First-principles data

Task: estimate the MACE-MPA-0 (machine-learned potential) result for Sc replacing Ag in chalcopyrite AgAlTe2 (1 of 10 replaced).
Answer: substitution energy -0.40 eV

Q: What does PET-OMat-S (machine-learned potential) give for Ge substituting for As in BaZrAs2O8 (space group P-3) (1 in 6)?
A: The substitution energy is 0.40 eV.

Q: What does PBEsol give for the (001) facet of alpha-CsReO4 (space group I4_1/amd) (film 7.3 angstroms in thickness)?
A: The electron affinity is 3.12 eV.

Task: estimate the PBEsol result for neutral interstitial Ba in BaGa3Si (space group I4mm) (45-atom supercell).
Answer: density of states within about 0.4 eV of the Fermi level 0.339 states/eV per atom

Q: What does PBEsol+D3(BJ) give for the (11-20) facet of KNaGe2As2 (space group P3m1) (film 3.8 angstroms in thickness)?
A: The ionization potential is 3.24 eV.

Task: estimate the HISS result for Li2HgBr4 (space group I-42m).
Answer: calculated widest gap near the Fermi level 4.137 eV and calculated gap between filled and empty levels 4.137 eV

Q: What does HISS give for the (100) surface of BaZnTiSe4 (space group P4/nbm) (4.1 Å film) (remark: doubtful: it includes the strain energy of another functional's geometry)?
A: The surface energy is 0.23 J/m².

Q: What does HSE06 give for AlSb (space group Cmcm)?
A: The volume is 22.8 Å³ per atom.
In experiments on AlSb (F-43m), the volume is 28.86 Å³/atom (diffraction).

Task: estimate the PBEsol result for Sn replacing Ge in BaAl2Ge2 (space group I4/mmm) (1 of 10 replaced).
Answer: substitution energy 0.37 eV

Task: estimate the PBEsol result for V3Cr (space group P4/mmm).
Answer: lowest optical phonon at the zone centre (negative if imaginary) 152.4 cm⁻¹

Task: estimate the r2SCAN+rVV10 result for the (010) surface of V2FePt3 (space group Cmmm) (17.0 Å film) (remark: not the ground state; doubtful: it includes the strain energy of another functional's geometry).
Answer: surface energy 2.88 J/m²

Q: What does r2SCAN give for Ti3PdNi2 (space group P4/mmm)?
A: The volume is 14.0 Å³ per atom.

Q: What does PBEsol give for the (010) surface of RbO3 (space group P21/c) (14.1 Å film)?
A: The surface energy is 0.12 J/m².

Task: estimate the PBEsol+D3(BJ) result for the (100) surface of RbO4Br (space group Pnma) (9.4 Å film).
Answer: ionization potential 7.02 eV

Q: What does rev-vdW-DF2 give for the (11-20) facet of BaPdAgZn (space group R3m) (film 9.0 angstroms in thickness) (remark: doubtful)?
A: The density of states within about 0.2 eV of the Fermi level is 0.406 states/eV per atom.

Task: estimate the SOGGA result for a neutral Sn vacancy (13-fold site) in Yb2Au3Sn2 (space group C2/m) (42-atom cell).
Answer: density of states within about 0.4 eV of the Fermi level 0.362 states/eV per atom